{"compound": "VPtSe2Te2", "space_group": "Pm", "method": "PBE+D3(BJ)", "cell volume per atom [Å^3/atom]": 22}
{"compound": "SrZrO3", "space_group": "Imma", "method": "rigid-ion Morse (force field)", "cell volume per atom [Å^3/atom]": 14, "measured": "SrZrO3 (Pnma): volume = 13.79 Å³/atom (diffraction)"}
{"compound": "Nb2MoGe2Si4", "space_group": "Cm", "method": "GGA-PBE", "cell volume per atom [Å^3/atom]": 15}
{"compound": "NbW3CrN5", "space_group": "P3m1", "method": "PET-OMat-S (machine-learned potential)", "cell volume per atom [Å^3/atom]": 10}
{"compound": "ThRh2", "space_group": "Fd-3m", "method": "GGA-PBEsol", "cell volume per atom [Å^3/atom]": 18, "measured": "ThRh2 (P63/mmc): volume = 18.09 Å³/atom (diffraction)"}
{"compound": "CsPbI3", "space_group": "I4/mcm", "system": "+1.2% uniaxial strain along [100]", "method": "SevenNet-l3i5 (machine-learned potential)", "cell volume per atom [Å^3/atom]": 51, "measured": "unstrained CsPbI3 (Pnma): volume = 47.46 Å³/atom (295 K, diffraction)"}
{"compound": "SnSi5", "space_group": "Imm2", "system": "(001) in-plane biaxial strain of -3%", "method": "PET-OMAD-S (machine-learned potential)", "cell volume per atom [Å^3/atom]": 21}
{"compound": "Ni8GeSi7", "space_group": "R3", "method": "GGA-PBE", "cell volume per atom [Å^3/atom]": 12}
{"compound": "cubic double perovskite Sr2AlSbO6", "system": "uniaxial strain ε = +0.75% along [110]", "method": "LAK", "cell volume per atom [Å^3/atom]": 12}
{"compound": "Zn5HgS6", "space_group": "P3m1", "method": "DFT-LDA", "cell volume per atom [Å^3/atom]": 19}
{"compound": "WS2", "space_group": "P6_3/mmc", "system": "uniaxial strain ε = +1.5% along [1-100]", "method": "PET-OMat-S+D3(BJ) (machine-learned potential)", "cell volume per atom [Å^3/atom]": 18, "measured": "unstrained WS2 (P63/mmc): volume = 17.68 Å³/atom (diffraction)"}
{"compound": "TbCo4Ni3O12", "space_group": "Im-3", "method": "PBE+U", "cell volume per atom [Å^3/atom]": 10}
{"compound": "InGa5N6", "space_group": "Cm", "system": "uniaxial strain ε = +3% along [001]", "method": "DFT-LDA", "cell volume per atom [Å^3/atom]": 12}
{"compound": "Ga3As2Sb", "space_group": "P3m1", "method": "PET-MAD-S 1.6 (machine-learned potential)", "cell volume per atom [Å^3/atom]": 25}
{"compound": "GaScO3", "space_group": "R3c", "system": "+0.8% uniaxial strain along [11-20]", "method": "GGA-PBE", "cell volume per atom [Å^3/atom]": 11}
{"compound": "Ti", "space_group": "Fm-3m", "method": "LAK", "cell volume per atom [Å^3/atom]": 18, "measured": "Ti (P63/mmc): volume = 17.66 Å³/atom (diffraction)"}
{"compound": "hexagonal YAlO3", "space_group": "P63/mmc", "method": "revPBE", "cell volume per atom [Å^3/atom]": 12, "measured": "volume = 12.34 Å³/atom (diffraction)"}
{"compound": "ordered Ge0.25Si0.75", "space_group": "R3m", "system": "at 1.5 GPa", "method": "GFN1-xTB (tight binding)", "cell volume per atom [Å^3/atom]": 22}
{"compound": "CdZnSeTe", "space_group": "R3m", "system": "(10-10) in-plane biaxial strain of -2.4%", "method": "GGA-PBE", "cell volume per atom [Å^3/atom]": 29}
{"compound": "ZnSnN2", "space_group": "P3m1", "method": "DFT-LDA", "cell volume per atom [Å^3/atom]": 13}
{"compound": "Mo4Ag", "space_group": "Fmmm", "system": "uniaxial strain ε = -1.5% along [010]", "method": "GGA-PBE", "cell volume per atom [Å^3/atom]": 16}
{"compound": "ScGaAl2N4", "space_group": "P4mm", "system": "-3% uniaxial strain along [100]", "method": "GGA-PBE", "cell volume per atom [Å^3/atom]": 9}
{"compound": "TiNbN2", "space_group": "C2/m", "method": "GGA-PBEsol", "cell volume per atom [Å^3/atom]": 10}
{"compound": "Y3AlO6", "space_group": "Cm", "method": "MACE-MPA-0 (machine-learned potential)", "cell volume per atom [Å^3/atom]": 15}